We ran PBE on a sheet of HfTiSSe3 in Pm (1 layer) (remark: doubtful: it includes the strain energy of another functional's geometry) and found that its formation energy is -1.3 eV per atom.

When a RuFe$_2$Pd(110) slab in P4/mmm (6.3 Å film) is calculated with MACE-MPA-0 (machine-learned potential) (remark: not the ground state), the surface energy is 1.7 J/m².

We ran PBE+D3(BJ) on a nitrogen dopant on an oxygen site (N$_{O}$) in spinel ZnGa$_2$O$_4$ (12.5% N) and found that its net spin moment of the cell is 1 μB and its largest spin moment on one atom is 0.222 μB.

We ran PET-OMat-S+D3(BJ) (machine-learned potential) on P substituting for Se (site 1 of 4) in SnPtS2Se2 in P3m1 (1 in 12) and found that its substitution energy is 0.6 eV.

We ran PBE on wurtzite BAs in P6$_3$mc and found that its calculated widest gap near the Fermi level is 1.147 eV and its calculated gap between filled and empty levels is 1.147 eV. In experiments on BAs (cubic (zinc blende), F-43m), the band gap is 1.82 eV (single crystal, 300 K, UV-visible absorption).

When CoSnO3 in R3c is calculated with rigid-ion Morse (force field) (remark: not the ground state), the shear modulus (Hill average) is 95.63 GPa, the Young's modulus (Hill average) is 242.5 GPa, the elastic constant C11 is 298.9 GPa, the elastic constant C12 is 107.5 GPa, the elastic constant C13 is 115.7 GPa and the elastic constant C33 is 293.4 GPa.

When an antimony dopant on a sulfur site (Sb$_{S}$) (site 1 of 4) in TaMoS$_4$ in P$\bar{3}$m1 (1 in 24) is calculated with PET-OMAD-S (machine-learned potential) (remark: doubtful: it includes the strain energy of another functional's geometry), the substitution energy is 2.2 eV.

When the (001) surface of ThPd in Pnma (11.6 Å film) is calculated with r2SCAN, the density of states within about 0.2 eV of the Fermi level is 1.000 states/eV per atom.